{"compound": "Li6 Ni1 Pb2", "space_group": "P-62m, no. 189", "method": "PBEsol", "remark": "doubtful", "density of states N(E) averaged over approximately EF ± 0.2 eV [states/eV per atom]": 0.262}
{"compound": "Bi1 In2 P1", "space_group": "R3m, no. 160", "method": "PBEsol+D3(BJ)", "remark": "doubtful: it includes the strain energy of another functional's geometry", "ΔHf [eV/atom]": 0.08}
{"compound": "Fe1 Ni3", "space_group": "I4/mmm, no. 139", "experiment": "Fe0.25Ni0.75 (Pm-3m): saturation moment per atom 1.22 μB (single crystal, 300 K, atomically ordered, volume magnetization)", "method": "PBE", "magnetization M [μB/atom]": 1.15}
{"compound": "Ge1 Ni4 Si3", "space_group": "Pm, no. 6", "method": "PET-OMat-S (machine-learned potential)", "lowest optical phonon frequency at Γ (imaginary shown as negative) [1/cm]": 137.8}
{"compound": "TiSi2O6", "space_group": "C222", "system": "-0.75% biaxial strain in the (100) plane", "method": "PET-MAD-S 1.6 (machine-learned potential)", "cell volume per atom [Å³/atom]": 15.5}
{"compound": "HfSSe", "system": "sheet, +3.2% uniaxial strain along a shortest lattice vector", "method": "PBEsol", "remark": "doubtful", "me* [m0]": 0.36}
{"compound": "As2 Mn1 Nb1", "space_group": "P-3m1, no. 164", "method": "PBEsol", "density of states N(E) averaged over approximately EF ± 0.2 eV [states/eV per atom]": 0.759, "⟨vF⟩ [10⁵ m/s]": 3.083, "spin polarization around the Fermi energy [%]": -27.48, "largest local spin magnetic moment μ_spin [Bohr magnetons]": 3.047}
{"compound": "MnAu", "space_group": "Pm-3m", "method": "PBE", "remark": "not the ground state", "cell volume per atom [Å³/atom]": 16.6}
{"compound": "BaSrZr2O6", "space_group": "Amm2", "system": "+1.12% shear strain between [100] and [010]", "method": "PBEsol", "elastic strain energy [meV/atom]": 0.441, "shear stress [GPa]": 0.864}
{"compound": "NaLiAs2F12", "space_group": "R-3m", "system": "at 6 GPa", "method": "PBEsol", "computed minimum vertical band gap [eV]": 4.926}
{"compound": "Mg1 O3 Si1", "space_group": "Cm, no. 8", "experiment": "Mg1 O3 Si1 (enstatite (orthorhombic), Pbca): formation enthalpy -3.2063 eV/atom (298.15 K)", "method": "PBE+D3(BJ)", "remark": "doubtful: it includes the strain energy of another functional's geometry", "ΔHf [eV/atom]": -2.50}
{"compound": "In6AsSb5", "space_group": "P3m1", "system": "+2% biaxial strain in the (0001) plane", "method": "PBEsol", "elastic strain energy [meV/atom]": 7.048, "mean in-plane stress (negative in compression) [GPa]": 1.646}
{"compound": "S2 W1", "system": "2D slab, +1% biaxial strain in its plane", "method": "GFN1-xTB (tight binding)", "remark": "without LO-TO splitting", "highest phonon wavenumber at q = 0 (without LO–TO splitting) [1/cm]": 443}
{"compound": "Hf1 O4 Si1", "space_group": "P-6m2, no. 187", "system": "+2% biaxial strain in the (10-10) plane", "experiment": "unstrained Hf1 O4 Si1 (I41/amd): volume 10.73 Å³/atom (diffraction)", "method": "r2SCAN", "cell volume per atom [Å³/atom]": 23.2}
{"compound": "gamma-TiCu", "space_group": "P4/nmm", "system": "+1.5% uniaxial strain along [110]", "experiment": "unstrained TiCu (P4/nmm): volume 14.22 Å³/atom (diffraction)", "method": "PBEsol", "cell volume per atom [Å³/atom]": 13.9}
{"compound": "Cu1 O1", "space_group": "P42/mmc, no. 131", "method": "PBE+U", "density of states N(E) averaged over approximately EF ± 0.2 eV [states/eV per atom]": 0.497, "⟨vF⟩ [10⁵ m/s]": 3.438}
{"compound": "Li3Co2NiO6", "space_group": "C2/m", "system": "-1.6% biaxial strain in the (001) plane", "method": "PBEsol", "d_max from Li to its first coordination shell [Å]": 2.136, "out-of-plane strain normal to (001) [%]": 1.361}
{"compound": "Cd1 Cl4 Zn1", "system": "2D slab", "method": "rSCAN", "computed Eg [eV]": 4.81}
{"compound": "LiNaClBr", "space_group": "R3m", "method": "PBE", "a-axis lattice constant [Å]": 3.953, "lattice constant c [Å]": 19.57, "ρ [g/cc]": 2.734, "mean distance to the closest neighbouring atom [Å]": 2.745, "shortest center-to-vertex distance in the Cl coordination polyhedron [Å]": 2.706, "d_max from Cl to its first coordination shell [Å]": 2.817}
{"compound": "Cr1 In2 O5", "space_group": "Cmcm, no. 63", "method": "PBE+U", "a-axis lattice constant [Å]": 3.930, "cell parameter along the b axis [Å]": 10.74, "lattice constant c [Å]": 10.26}
{"compound": "Hf3 O8", "space_group": "Cmmm, no. 65", "method": "LDA", "ΔHf [eV/atom]": -2.80}
{"compound": "Ba3 O9 Sn1 Ti2", "space_group": "P4/mmm, no. 123", "system": "at 15 GPa", "method": "rigid-ion Morse (force field)", "cell volume per atom [Å³/atom]": 12.2}
{"compound": "ZrSi2N4", "space_group": "Pm", "system": "on the lattice of GeSi2N4", "method": "PBE", "mean distance to the closest neighbouring atom [Å]": 1.775, "Zr-site bond length averaged over the 4 nearest neighbours [Å]": 2.010}
{"compound": "As2 Ga1 In1", "space_group": "P3m1, no. 156", "method": "PBE", "incompressibility [GPa]": 53}